{"formula": "copper(II) hexafluorotitanate (CuTiF6)", "sg": "P2/c, no. 13", "xc": "r2SCAN+U+rVV10", "lowest optical phonon frequency [1/cm]": 84}
{"formula": "Cu6TaNbTe8", "sg": "F-43m", "case": "temperature: 900, bands: hse06, carriers: electrons, doping: 19", "xc": "phonons at Γ and the response to a field (r2SCAN)", "εs (AMSET input)": 9.0, "effective polar phonon energy [meV]": 17}
{"formula": "W2MoO7F2", "sg": "C2/m", "xc": "DFT (PBEsol)", "magnetic moment per atom [μB per atom]": 0.00}
{"formula": "Ta2Mo3N2", "sg": "I4/mmm", "xc": "DFT (r2SCAN)", "magnetic moment per atom [μB per atom]": 0.00}
{"formula": "Sr2CuBi", "sg": "Fm-3m, no. 225", "case": "temperature: 300, carriers: electrons, doping: 19", "xc": "DFT (r2SCAN)", "μe (AMSET, 300 K, second-best axis) [cm² V⁻¹ s⁻¹]": 908, "ratio of POP to total scattering rate for electrons in the pristine crystal at T = 300 K [%]": 87, "Fröhlich scattering rate for electrons in the pristine material at 300 K [per ps]": 10.5, "AMSET-calculated mobility at 300 K for an electron concentration of 10¹⁹ cm⁻³ [cm² V⁻¹ s⁻¹]": 687, "AMSET n-type conductivity at 300 K for n = 10¹⁹ cm⁻³ [S/cm]": 1103, "CBM deformation potential E_def [eV]": 3.1}
{"formula": "ZrPtCd2", "sg": "F-43m, no. 216", "xc": "hybrid DFT (HSE06)", "formation energy per atom [eV/atom]": -0.51}
{"formula": "Cu3Au3Ta2Te8", "sg": "R3m, no. 160", "xc": "DFT (r2SCAN)", "B0 [GPa]": 31}
{"formula": "InGa3N4 (010)", "sg": "Pmn2_1, no. 31", "case": "different surface termination", "xc": "DFT (r2SCAN)", "surface energy [J m⁻²]": 1.76}
{"formula": "Rb6PtGe2S8", "sg": "P-1, no. 2", "xc": "the Bethe-Salpeter equation (on r2SCAN's bands)", "BSE binding energy of the lowest singlet exciton [eV]": 1.471, "E(first bright exciton) − E(S1) [meV]": 1381, "energy of the first non-dark singlet exciton relative to the lowest singlet [meV]": 967, "first bright exciton's total oscillator strength [per nm³]": 0.11, "oscillator strength of the first bright exciton along its strongest polarization direction [per nm³]": 0.3, "exciton singlet–triplet splitting [meV]": 407.4}
{"formula": "cadmium diphosphide (CdP2)", "sg": "I4_122, no. 98", "case": "temperature: 300", "xc": "Boltzmann equation in r2SCAN", "average lattice thermal conductivity at 300 K from the Boltzmann transport equation with r2SCAN [W/(m·K)]": 5.22, "r2SCAN phonon thermal conductivity κph in the direction of poorest heat conduction at 300 K [W/(m·K)]": 4.35, "κL,max/κL,min (r2SCAN, 300 K)": 1.6, "r2SCAN average phonon linewidth-to-frequency ratio at 300 K [%]": 1.6, "coherence fraction κC/(κP + κC) at 300 K from r2SCAN BTE calculations [%]": 1.44, "measured": "CdP2 (P43212): thermal conductivity 15 W/(m K) (single crystal, 300 K)"}
{"formula": "zirconium diiodide (ZrI2)", "sg": "P6_3/mmc, no. 194", "xc": "r2SCAN+rVV10", "B0 [GPa]": 30}
{"formula": "Mg2AsI6Br", "sg": "P-1, no. 2", "xc": "hybrid DFT (HSE06)", "formation energy per atom [eV/atom]": -0.87}
{"formula": "Ca2PbGe3O9", "sg": "P-1, no. 2", "case": "NM calculation", "xc": "DFT (r2SCAN)", "density [g cm⁻³]": 5.05, "cohesive energy [eV/atom]": 5.15}
{"formula": "ZrNb3O", "sg": "P4/nmm, no. 129", "xc": "DFT (r2SCAN)", "bulk resistivity at room temperature [μΩ cm]": 31.4}
{"formula": "filled skutterudite CeFe4P12", "sg": "Im-3", "xc": "DFT (r2SCAN)", "formation energy per atom [eV/atom]": -0.60}
{"formula": "ScIn2Ga3O9", "sg": "P6_3cm, no. 185", "xc": "DFT (r2SCAN)", "volume [Å3/atom]": 11.3}